Computed values

rev-vdW-DF2 run on RuGe in Pnma finished: N(E) within ~0.4 eV of E_F = 0.845 states/eV per atom, highest Γ-point phonon frequency of the simulation cell = 260.2 cm⁻¹
SCAN run on La2PtSi3 in C2 finished: N(E) within ~0.4 eV of E_F = 0.451 states/eV per atom
r²SCAN-L run on B1 InAs finished: N(E) within ~0.4 eV of E_F = 0.532 states/eV per atom
GGA-PBEsol run on AgTlO2 in C2/m finished: N(E) within ~0.4 eV of E_F = 0.282 states/eV per atom
WC run on Sn2TaSe4Te2 in C2/m finished: N(E) within ~0.4 eV of E_F = 0.416 states/eV per atom
HSE run on WC-type ZrS finished: N(E) within ~0.4 eV of E_F = 0.079 states/eV per atom
r²SCAN run on YMn2Si2 in Fmmm finished: N(E) within ~0.4 eV of E_F = 0.536 states/eV per atom, spin polarization near E_F = -25.12 %, maximum spin magnetic moment on a single atom = 2.450 μB [lab value: YMn2Si2 (I4/mmm): ordered moment = 2.4 μB (for Mn, 80 K, neutron powder diffraction)]
LAK run on AlNi3Pt4 in I4/mmm finished: N(E) within ~0.4 eV of E_F = 0.678 states/eV per atom, spin polarization near E_F = -57.36 %, maximum spin magnetic moment on a single atom = 1.064 μB
HSE run on Pd3Te2 in R32 finished: N(E) within ~0.4 eV of E_F = 0.280 states/eV per atom
HSE03 run on MnRhBi in F-43m finished: N(E) within ~0.4 eV of E_F = 0.562 states/eV per atom, spin polarization near E_F = -5.36 %, maximum spin magnetic moment on a single atom = 4.430 μB
GGA-PBEsol run on YSn3Sb4 in Pm-3m finished: N(E) within ~0.4 eV of E_F = 0.561 states/eV per atom, highest Γ-point phonon frequency of the simulation cell = 171.9 cm⁻¹
r²SCAN-L run on ordered WIn0.5Ga0.5O4 in Imm2, under 6 GPa pressure finished: N(E) within ~0.4 eV of E_F = 0.447 states/eV per atom